Simulation summary

| compound | symmetry | system | theory | calculated band gap [eV] | observed |
|---|---|---|---|---|---|
| 1T-SnSSe | - | atomically thin sheet, 4L | PBE+D3 | 0.37 | SnSSe (alloy, P-3m1): band gap = 1.59 eV (nanostructure, diffuse reflectance) |
| LaBr2Cl | Pm, no. 6 | - | PBEsol | 3.28 | - |
| ordered ZnS0.5Se0.5(11-20) surface | P3m1, no. 156 | film 5.8 angstroms in thickness | BLYP+D3 | 2.90 | - |
| Bi3SbTe4Se2 | - | atomically thin sheet | LDA | 0.84 | - |